Simulation summary

Task: estimate the DFT-LDA result for Hf3Ti4C2N5 (space group R3m) (remark: doubtful: it includes the strain energy of another functional's geometry).
Answer: E_form -2.02 eV per atom

Task: estimate the BEEF-vdW result for YZnGe (space group P63/mmc).
Answer: DOS near EF (about ±0.4 eV) 0.251 states/eV per atom

Q: What does HSE12 give for the (100) surface of CsNa2CuS2 (space group I4/mmm) (9.9 Å film)?
A: The ionization potential (IP) is 4.55 eV.

Q: What does DFT (PBEsol) give for the V_{Se}⁰ defect in MnNiSe2O8 (space group P-3m1, No. 164) (36-atom cell) (remark: not the ground state; doubtful: the result may have an error that comes from the set-up or the analysis)?
A: The maximum site-projected spin moment is 3.090 Bohr magnetons.

Q: What does mTASK give for the Nb_{Mg} defect in beta-magnesium silicide (6.25% Nb)?
A: The total spin magnetic moment of the cell is 3.007 Bohr magnetons and the maximum site-projected spin moment is 1.742 Bohr magnetons.

Q: What does r2SCAN meta-GGA give for Cd substituting for Ga (site 2 of 2) in beta-Ga2Se3 (space group Cc) (1 in 20)?
A: The substitution energy is 0.96 eV.

Task: estimate the DFT (PBEsol) result for the Pt_{Co} defect (site 1 of 2) in dicobalt silicide (space group Pnma, No. 62) (1 in 16).
Answer: DOS near EF (about ±0.4 eV) 0.944 states/eV per atom, electron spin polarization in an energy window around EF -7.21 %, total spin magnetic moment of the cell 4.304 Bohr magnetons and maximum site-projected spin moment 0.453 Bohr magnetons

Q: What does HSEsol give for Pd2CuAl (space group Pmmm)?
A: The bulk modulus B0 is 178 GPa.

Q: What does DFT (PBEsol) give for the V_{K}⁰ defect (6-fold site) in K3NaP2O6F2 (space group P-3m1, No. 164) (28-atom cell) (remark: doubtful: the moment doesn't fit the electron count, so bands are partly filled on this k-mesh)?
A: The total spin magnetic moment of the cell is 0.751 Bohr magnetons and the maximum site-projected spin moment is 0.106 Bohr magnetons.

Q: What does DFT (PBEsol) give for the (100) surface of Sc5NO5 (space group C2/m, No. 12) (9.4 Å film)?
A: The surface formation energy is 2.59 J m⁻².

Task: estimate the HISS result for MgPt2In (space group I4/mmm, No. 139).
Answer: DOS near EF (about ±0.2 eV) 0.180 states/eV per atom and mean carrier speed at the Fermi energy 13.39 10⁵ m/s

Task: estimate the HSE12s result for ScPtNiSn (space group F-43m, No. 216).
Answer: DOS near EF (about ±0.4 eV) 0.376 states/eV per atom

Q: What does rMS-RPBEl give for the Mo_{Nb} defect (7-fold site) in Nb5Se4 (space group I4/m, No. 87) (1 in 15) (remark: doubtful: it includes the strain energy of another functional's geometry)?
A: The substitution energy is 1.13 eV.

Q: What does TM give for the (110) surface of GaAlNAs (space group P2221, No. 17) (10.7 Å film) (remark: doubtful: it includes the strain energy of another functional's geometry)?
A: The surface formation energy is 0.45 J m⁻².

Task: estimate the DFT (PBEsol) result for chalcopyrite silver aluminium telluride.
Answer: E_form -0.30 eV per atom

Q: What does r2SCAN meta-GGA give for the Rb_{Ba} defect in NaCl-type barium monoxide (1 in 27)?
A: The substitution energy is 3.70 eV.

Q: What does r2SCAN meta-GGA give for the (100) surface of Ta3WMo2 (space group Cmmm, No. 65) (4.6 Å film)?
A: The mean nearest-neighbour (NN) spacing is 2.655 Å, the slab thickness d between the centres of the outermost atoms is 2.327 Å and the separation of the closest pair of atoms is 2.551 Å.

Q: What does r²SCAN+rVV10 give for the (100) surface of MnPdNiGa (space group I-4m2, No. 119) (3.8 Å film)?
A: The work function Φ is 4.32 eV.

Task: estimate the HSE06 hybrid DFT result for BaCu2O2 (space group I41/amd).
Answer: strong-absorption edge at α = 10 × 10⁴ cm⁻¹ 3.667 eV, reflectance R at λ = 589 nm 15.95 %, 589 nm refractive index 2.330, optical extinction coefficient at a wavelength of 589 nm 0.000, 193 nm refractive index 1.618 and optical extinction coefficient at a wavelength of 193 nm 1.131

Task: estimate the DFT (PBEsol) result for the V_{S}⁰ defect (site 1 of 2) in a sheet of ZrS2Br2 (30-atom cell) (remark: doubtful).
Answer: ionization potential (IP) 6.23 eV

Task: estimate the r²SCAN+D3(BJ) result for a two-dimensional crystal of Sb2SSe2 (space group R-3m, No. 166) (2 layers).
Answer: cleavage energy 0.33 J m⁻²

Q: What does rSCAN give for a two-dimensional crystal of VTeI (space group P21/m, No. 11) (1 layer)?
A: The ionization potential (IP) is 5.41 eV.

Task: estimate the HISS result for the (311) surface of Cu2O (space group Pn-3m) (3.8 Å film).
Answer: CBM depth below vacuum 3.92 eV
Experimentally, Cu2O (cuprite, Pn-3m) has an electron affinity of 3.2 eV.

Q: What does DFT-LDA give for SnGe5Si2 (space group I-4, No. 82)?
A: The computed energy of the lowest unoccupied state relative to the highest occupied state is 0.130 eV.

Task: estimate the HISS result for Y3Sc7 (space group C2/m, No. 12).
Answer: DOS near EF (about ±0.2 eV) 1.470 states/eV per atom

Q: What does r²SCAN+SOC give for copper germanium telluride (space group Cm, No. 8)?
A: The DOS near EF (about ±0.4 eV) is 0.191 states/eV per atom.

Q: What does PET-MAD-S 1.6 (machine-learned potential) give for the Ca_{La}⁰ defect (site 1 of 2) in CaLa4Ag5 (space group P4/mmm, No. 123) (40-atom cell, from the pure elements)?
A: The defect formation enthalpy ΔHf is -0.08 eV.

Q: What does HSE06 hybrid DFT give for the Xe_{i}⁰ defect in CsGdZnTe3 (space group Cmcm, No. 63) (36-atom cell)?
A: The computed largest energy gap near the Fermi level is 1.865 eV, the computed energy of the lowest unoccupied state relative to the highest occupied state is 1.865 eV, the total spin magnetic moment of the cell is 42 Bohr magnetons and the maximum site-projected spin moment is 7.052 Bohr magnetons.
Measurements on undoped CsGdZnTe3 (orthorhombic, Cmcm) find a band gap of 2.12 eV (approximate).

Q: What does r2SCAN meta-GGA give for the Zn_{Ga} defect in BaSrGa4O8 (space group Imm2, No. 44) (1 in 8)?
A: The lattice constant a is 8.395 Å, the lattice constant b is 9.312 Å, the c-axis lattice parameter is 5.274 Å, the average distance from the impurity site to the 4 nearest atoms is 1.916 Å and the ΔV_atom/V_atom is 0.389 %.

Q: What does r2SCAN meta-GGA give for RhIrAl4 (space group P4/mmm, No. 123)?
A: The DOS near EF (about ±0.4 eV) is 0.304 states/eV per atom.

Q: What does MACE-MPA-0 (machine-learned potential) give for the (100) surface of CoCu (space group P4/nmm, No. 129) (5.4 Å film)?
A: The surface formation energy is 1.83 J m⁻².

Q: What does HSE12s give for V substituting for Nb in Cs2NaNbOF5 (space group I4mm) (1 in 4)?
A: The maximum site-projected spin moment is 0.850 Bohr magnetons.